First-principles data

nine-layer rhombohedral BaRuO3, under uniaxial strain of -1.6% in the [0001] direction by HSE12s+SOC → volume 13.5 Å³ per atom; vs experiment: unstrained BaRuO3 (R-3m): volume 13.78 Å³/atom (diffraction)
Ag1 Ge3 Sr1 [I4mm, #107] by r²SCAN+rVV10 → density of states within about 0.2 eV of the Fermi level 0.247 states/eV per atom
Cd1 Se4 Zn3 [Pmm2, #25] by DFT-r2SCAN → density 5.371 g/cm³, mean distance to the nearest neighbour 2.479 Å, lattice constant a 4.073 Å, lattice constant b 8.188 Å, lattice constant c 5.789 Å, mean distance from the Se site to its 4 nearest neighbours 2.505 Å
Br1 Cl4 Fr2 Na3 [Cm, #8] by DFT-PBEsol → volume 31.2 Å³ per atom
Bi1 Ca1 Zn1 [I4/mmm, #139] by DFT-HSE06 → formation energy -0.45 eV per atom
Ca2 Mg1 Te3 [P-3m1, #164] by WC → hole mass (harmonic mean over directions) 0.337 m_e
Ca2 O4 Sn1 [Pbam, #55], (001) biaxial strain, ε∥ = +3%, ε⊥ = 0 by PET-MAD-S 1.6 (machine-learned potential) → energy relative to the unstrained cell 20.24 meV/atom, mean in-plane stress, positive in tension 7.762 GPa
S3 Se3 Sn2 Zr1 [P3m1, #156], (0001) biaxial strain, ε∥ = +1%, ε⊥ = 0 by HSE06+D3(BJ) → lowest optical phonon at the zone centre (negative if imaginary) 23.94 cm⁻¹
SrLi2PtPb [I4mm] by r²SCAN+SOC → volume 23.0 Å³ per atom
Si1 Ti3 [Pm-3m, #221] by rSCAN (remark: doubtful: the average over energy may be far from the value at the Fermi level itself, and can even change the other way) → density of states within about 0.2 eV of the Fermi level 1.027 states/eV per atom
Ag1 Al1 Ga1 Ni1 [P4mm, #99] by MS0 → formation energy -0.31 eV per atom
C1 Ga1 Sc3 [P6_3/mmc, #194] by DFT-PBEsol → bulk modulus 75 GPa
K2 Na2 O4 Sn1 [C2/m, #12] by r²SCAN+D3(BJ) → lowest optical phonon at the zone centre (negative if imaginary) 121.0 cm⁻¹, mean electronic relative permittivity 3.147, long-wavelength refractive index (mean over directions) 1.774
As1 Au2 P1 Sr2 [P-6m2, #187] by HSE12+SOC → volume 23.8 Å³ per atom
Cr3 Sb8 W1 [P422, #89], (110) biaxial strain, ε = -3.6% by DFT-r2SCAN → volume 20.8 Å³ per atom
Cd1 Mg2 O5 Zn2 [R3m, #160] by DFT (LDA) → hole mass (harmonic mean over directions) 0.614 m_e
Ga1 Zn5 [P-6m2, #187] by BLYP (remark: doubtful: it includes the strain energy of another functional's geometry) → formation energy 0.14 eV per atom
TaNb4 [R-3m] by DFT-r2SCAN → density of states within about 0.2 eV of the Fermi level 1.343 states/eV per atom
Ba4 Mg1 S5 [R-3m, #166] by mBEEF → electron effective mass 0.52 electron masses
Al4 C1 O4 [I-4, #82] by SevenNet-l3i5+D3(BJ) (machine-learned potential) → volume 11.8 Å³ per atom; vs experiment: Al4 C1 O4 (Cmc21): volume 12.46 Å³/atom (diffraction)
C3 Mo1 Nb2 Ta3 [P3m1, #156] by DFT-HSE06 (remark: doubtful: it includes the strain energy of another functional's geometry) → formation energy -0.64 eV per atom
Co [R-3m, #166] by MS0 → volume 11.0 Å³ per atom; vs experiment: Co (Fm-3m): volume 11.13 Å³/atom (diffraction)
LaGeTaO6 [P-31c] by DFT-r2SCAN (remark: doubtful) → hole mass (harmonic mean over directions) 4.041 m_e
Au2Al2S2TeSe [P1] by DFT-r2SCAN → volume 24.7 Å³ per atom